Simulation summary

- K2Ba2OTe2 (I4/mmm): r²SCAN calculated band gap 2.13 eV
- ScOI (P4/nmm): DD-r²SCANH with spin-orbit coupling calculated band gap 3.54 eV
- ClRhSe (P6_3mc): GW (G0W0 from r²SCAN) calculated band gap 2.23 eV; vs experiment: band gap 1.4 eV (powder, 295 K, transmission EELS onset)
- La2CuFeO6 (Fm-3m): r²SCAN+U calculated band gap 0.46 eV
- K2Mo3O12Th (C2/c): HSE06 calculated band gap 5.04 eV
- BaO7Sr2Ti2 (I4/mmm): HSE06 calculated band gap 3.34 eV
- TlCuSb2Te4 (R3m): HSE06 calculated band gap 0.72 eV
- 6R-calcium digermanide: rev-vdW-DF2 calculated band gap 0.00 eV
- ZnCr2Se4 (Fd-3m): HSE06 calculated band gap 1.14 eV; vs experiment: band gap 1.3 eV (295 K, optical)
- half-Heusler CdCuSb: r²SCAN calculated band gap 0.00 eV
- Cd2(BF4)As (P212121): r²SCAN+rVV10 calculated band gap 2.17 eV
- matlockite-type lead fluoride iodide: rev-vdW-DF2 calculated band gap 1.76 eV
- As4NbRb7 (Pmn2_1): HSE06 calculated band gap 1.59 eV; vs experiment: band gap 1.8 eV
- F3H2NZn2 (C2): DD-r²SCANH with spin-orbit coupling calculated band gap 6.91 eV
- HfNiSe2 (P3m1): r²SCAN calculated band gap 0.51 eV
- O12TeY6 (R-3): HSE06 calculated band gap 4.75 eV
- Cu2Sc3Y (P4/mmm): r²SCAN calculated band gap 0.00 eV
- strontium hydride bromide (SrHBr) (P4/nmm): G0W0 with spin-orbit coupling calculated band gap 6.13 eV
- AcI6K3 (R-3): HSE06 calculated band gap 5.13 eV
- yttrium oxytelluride (Y2O2Te) (I4/mmm): r²SCAN calculated band gap 1.44 eV
- GaN4SbZn2 (I-4): HSE06 calculated band gap 1.79 eV
- thallium iodate (TlIO3) (R3m): HSE06 calculated band gap 3.67 eV
- zinc-blende AlAs (F-43m): DD-RSH-CAM with spin-orbit coupling calculated band gap 2.15 eV; vs experiment: band gap 2.16 eV (cubic, indirect)
- Cs2Mo3O12Ti (R3): BEEF-vdW calculated band gap 2.57 eV
- AuCsP (Cmce): HSE06 with spin-orbit coupling calculated band gap 1.37 eV
- iodic anhydride (I2O5) (C2): r²SCAN calculated band gap 3.28 eV
- F6InRb2Sc (Fm-3m), start: r²SCAN: GW (G0W0 from r²SCAN) calculated band gap 6.49 eV
- MoO7Te2 (Pmn2_1): G0W0 with spin-orbit coupling calculated band gap 4.45 eV
- NaOH (P4/nmm): HSE06 calculated band gap 5.33 eV
- caesium hydroxide (CsOH) (Cmc2_1): HSE06 calculated band gap 5.55 eV
- Ca3Cl6P2Sr3 (I2_13): DD-RSH-CAM with spin-orbit coupling calculated band gap 3.59 eV
- SbOI (P21): HSE06 calculated band gap 2.28 eV